Computed values

At the r2SCAN level, WP in I41md shows an atomic volume of 14.5 Å³/atom. Experimentally, WP (Pnma) has a volume of 14.39 Å³/atom (diffraction).
At the r2SCAN+rVV10 level, BiAl2Rh2 in No. 156 shows an atomic volume of 17.6 Å³/atom.
According to r2SCAN, Y3AlN4 in Pca21 has an atomic volume of 13.7 Å³/atom.
According to r2SCAN+U, LaCo2AlO5 in Cc has an atomic volume of 10.7 Å³/atom.
According to r2SCAN, OsMn3Nb in No. 4 has an atomic volume of 16.1 Å³/atom.
At the r2SCAN+rVV10 level, Mo2Sb2Te in No. 116 shows an atomic volume of 20.8 Å³/atom.
At the r2SCAN+rVV10 level, Au2RuTe3 in Pm shows an atomic volume of 22.6 Å³/atom.
According to r2SCAN+rVV10, GeSb2Se6 in No. 1 has an atomic volume of 27.2 Å³/atom.